Calculated properties

## trigonal Sc3HfOs8 in P3m1, trigonal
r²SCAN results
heat of formation: -0.4 eV/atom

## monoclinic LiMg2InF8 in P2/c, monoclinic
r²SCAN results
bulk modulus: 85 GPa

## monoclinic tungsten diarsenide in C2/m, monoclinic
GGA-PBEsol results
magnetic moment per atom: 0.0 μB/atom

## TlTaNb12O33 in Pmmm
r²SCAN results
heat of formation: -2.8 eV/atom

## MgMnO4 in P-1
r²SCAN results
theoretical density: 3.35 g cm⁻³
energy above the convex hull of competing phases: 163 meV/atom
atomization energy per atom: 4.61 eV/atom

## hexagonal Sr4Ag3As4 in P63/mmc, hexagonal
GGA-PBEsol results
magnetic moment per atom: 0.0 μB/atom

## monoclinic tetraarsenic trisulfide in P21/m, monoclinic
an optimally tuned hybrid (PBE-based, with a spin-orbit correction) results
offset of the lowest direct gap above the band gap, calculated with the optimally tuned hybrid: 0.15 eV

## NiSn6O8 in Fm-3m
r²SCAN results
magnetic moment per atom: 0.0 μB/atom

## monoclinic AgBi4S7 in Cm, monoclinic
r²SCAN+rVV10 results
volume per atom: 24 Å^3/atom

## monoclinic CuCo11O11F in C2/m, monoclinic
r²SCAN+U results
theoretical density: 6.38 g cm⁻³
energy above the convex hull of competing phases: 77 meV/atom

## ε-bismuth sesquioxide in Pccn, orthorhombic
HSE results
volume per atom: 19 Å^3/atom
measured: volume 17.62 Å³/atom (293 K, diffraction)

## cubic OsBe4Ge in F-43m, cubic
HSE results
theoretical bandgap energy: 0.0 eV